Task: estimate the r2SCAN+D3(BJ) result for orthorhombic C2HCl5 [Pnma] (under 1.5 GPa pressure).
Answer: computed smallest direct gap 4.740 eV

Q: What does HSE06 give for trigonal Ba3Ta2CrO9 [P-3m1] (+2% uniaxial deformation along [0001], cell otherwise fixed)?
A: The magnetic moment per atom is 0.13 μB per atom.

Q: What does r²SCAN give for MgMoN2 [P-6m2]?
A: The average volume per atom is 10.0 Å³ per atom.
In experiments on MgMoN2 (P63/mmc), the volume is 9.68 Å³/atom (298 K, diffraction).

Q: What does MACE-MPA-0 (machine-learned potential) give for tetragonal Ta2MoPd9 [P4/mmm] (+2.4% (001) biaxial strain)?
A: The strain energy is 14.21 meV atom⁻¹ and the half-trace of the in-plane stress tensor (compression negative) is 5.614 GPa.

Q: What does AM05 give for Mo4Cr3WMn4Ga4 [P-43m] (on the lattice of Mo4Cr3WMn4Al4)?
A: The D(E) averaged from about 0.4 eV below to about 0.4 eV above EF is 0.857 states/eV per atom, the spin polarization near the Fermi level is -40.05 % and the maximum site-projected spin moment is 1.282 Bohr magnetons.

Task: estimate the PBEsol result for monoclinic NaAuCl4 [P21/c].
Answer: avg. NN distance at the Na site (9 neighbors) 3.196 Å

Q: What does vdW-DF-C09 give for monoclinic Ca2ScRuO6 [C2/m]?
A: The D(E) averaged from about 0.2 eV below to about 0.2 eV above EF is 0.301 states/eV per atom, the spin polarization near the Fermi level is 37.05 % and the maximum site-projected spin moment is 1.588 Bohr magnetons.

Task: estimate the PET-OMat-S (machine-learned potential) result for NiAgPd3Al [P-6m2] (remark: without LO-TO splitting).
Answer: highest Γ-point phonon frequency 250 cm-1

Task: estimate the AM05 result for orthorhombic TaRh3Co3Al [Amm2] (+1.5% shear deformation between [001] and [010]).
Answer: D(E) averaged from about 0.2 eV below to about 0.2 eV above EF 0.995 states/eV per atom

Task: estimate the PBEsol result for orthorhombic Fe3Co3Pt2 [Fmmm] ((010) plane strained biaxially by -2.25%, remaining dimensions unchanged) (remark: doubtful).
Answer: strain energy 20.16 meV atom⁻¹

Q: What does r²SCAN give for Th3P4-type La3Te4 (under uniaxial strain of +2% in the [110] direction)?
A: The density is 6.665 g/cm^3, the mean nearest-neighbour distance is 3.269 Å, the min. Te–1NN distance is 3.259 Å, the longest Te bond length in the first coordination shell is 3.736 Å and the ⟨ε⊥⟩ is -0.619 %.

Task: estimate the vdW-DF3-opt2 result for rhombohedral AgCuF6 [R-3].
Answer: average volume per atom 13.1 Å³ per atom

Task: estimate the LDA+U result for trigonal LiCrTe2 [P-3m1] (magnetic ordering: UUD).
Answer: magnetic moment per atom 0.25 μB per atom

Q: What does PBEsol give for tetragonal CeCoNiSb2 [P4/nmm]?
A: The average volume per atom is 18.6 Å³ per atom.

Task: estimate the rev-vdW-DF2 result for Ge2Sb4SeTe7 [Pm] (+2.25% shear strain between [010] and [001]).
Answer: strain energy 1.098 meV atom⁻¹ and σ_shear 0.510 GPa

Task: estimate the WC result for monoclinic GeSi13 [Cm] (remark: doubtful).
Answer: conduction-band effective mass 0.26 m_0